Simulation summary

Task: estimate the r2SCAN with HSE06 band edges result for barium on the gold site (Ba_Au) in Ba₄AgAuO₆ (space group Cmcm, No. 63) (in the growth that favours it most) (remark: further charges may be stable).
Answer: formation energy at the VBM for charge state 0 2.71 eV and formation energy at the VBM for charge state -1 3.77 eV

Q: What does DFT (r2SCAN) give for W₂O₃(PO₄)₂ (space group Pnma, No. 62)?
A: The Fröhlich polaron constant α of conduction electrons is 4.61 and the Eb (electron polaron) is 382 meV.

Task: estimate the r2SCAN+SOC result for Cs₂NaCrH₆ (space group P-3m1, No. 164).
Answer: Cr orbital magnetic moment (spin quantization axis along a) -0.016 μ_B and orbital contribution to the Cr magnetic moment with spins oriented along [0.19 0.37 1] -0.018 μ_B

Task: estimate the r2SCAN with HSE06 band edges result for Mg on Ga's site in Ga3AlN4 (space group Pm) (site 1a at 0.5 0 0.67, in the growth that favours it most) (remark: further charges may be stable).
Answer: formation energy with the Fermi level at midgap 0.75 eV

Q: What does DFT (r2SCAN) give for HfAuSi (space group C2/m)?
A: The Au NQCC (absolute value) is 120 MHz and the Au NQR frequency ν_NQR (highest line) is 63.0 MHz.

Q: What does DFT (r2SCAN) give for Cs3ZnF6 (space group C2/m)?
A: The Curie point is 92 K, the T_MFA is 120 K, the Curie-Weiss temperature θCW is 120 K, the spin wave (SW) bandwidth WSW is 129 meV, the magnon stiffness constant D is 833 meV Å² and the exchange stiffness coefficient is 1.6 pJ/m.

Q: What does DFT (r2SCAN) give for the Mössbauer hyperfine parameters of 193Ir in Bi₂PdIrO₈ (space group P2/m, No. 10)?
A: The quadrupole splitting (QS) at the Ir site is 1.69 mm/s, the principal component of the electric field gradient at the iridium site is 10.7 ×10²¹ V/m² and the Ir-site field-gradient asymmetry parameter is 0.41.

Task: estimate the DD-RSH-CAM result for a tungsten atom occupying a titanium lattice site (W_Ti) in tetragonal BaTiO₃ (space group P4mm, No. 99) (remark: further charges may be stable; By its imaginary polar vibration the perfect crystal would distort at 0 K, and these numbers are for the undistorted form; this method failed its lab check on such levels).
Answer: E_CBM - E(2+/+) 1.13 eV and E_CBM - E(+/0) 0.58 eV

Q: What does DFT (r2SCAN) give for Ba₆In₅N (space group R-3c, No. 167)?
A: The resistivity–mean free path product along the worst axis is 233 ×10⁻¹⁶ Ω m².

Task: estimate the r2SCAN+SOC result for valence-band holes in Y₂WO₆ (space group P2/c, No. 13) (remark: The holes are so heavy that they may hop rather than move in bands, which the calculation assumes).
Answer: peak thermoelectric power factor per relaxation time at 300 K 9.8 ×10¹⁰ W/(m K² s), peak thermoelectric power factor per relaxation time at 600 K 13 ×10¹⁰ W/(m K² s) and peak thermoelectric power factor per relaxation time at 900 K 13 ×10¹⁰ W/(m K² s)

Task: estimate the HSE06+SOC result for valence-band holes in BaBi₂O₆ (space group Fddd, No. 70).
Answer: peak thermoelectric power factor per relaxation time at 300 K 8.1 ×10¹⁰ W/(m K² s), peak thermoelectric power factor per relaxation time at 600 K 21 ×10¹⁰ W/(m K² s) and peak thermoelectric power factor per relaxation time at 900 K 25 ×10¹⁰ W/(m K² s)

Q: What does r2SCAN+rVV10 shifted to the HSE06 gap give for Cs2AgCl5 (space group I4mm)?
A: The direct contribution to the absorption coefficient at 589 nm is 20 per μm.

Q: What does HSE06+SOC give for Sr2Ca2Bi2S (space group I4/mmm)?
A: The ni at 600 K is 9.2e+15 cm^-3 and the ni at 900 K is 2.5e+17 cm^-3.

When Ag8SnSe6 (Pmn21) is measured, the band gap is 0.8 eV (powder, optical absorption).
Task: estimate the G₀W₀@r2SCAN, plus r2SCAN's shift by spin-orbit coupling result for orthorhombic Ag₈SnSe₆ (on the r2SCAN structure) (remark: it relaxed far from the starting structure).
Answer: calculated band gap 0.9 eV

Q: What does DFT (r2SCAN) give for the Mössbauer hyperfine parameters of 193Ir in BaNi₂Ir (space group R3m, No. 160)?
A: The quadrupole splitting (QS) at the Ir site is 3.11 mm/s, the principal component of the electric field gradient at the iridium site is 20.2 ×10²¹ V/m² and the Ir-site field-gradient asymmetry parameter is 0.00.

Task: estimate the G₀W₀@r2SCAN, plus r2SCAN's shift by spin-orbit coupling result for CsAg5Te3 (space group P42/mnm) (on the r2SCAN+rVV10 structure).
Answer: calculated smallest valence-to-conduction band separation at the same k-point 0.47 eV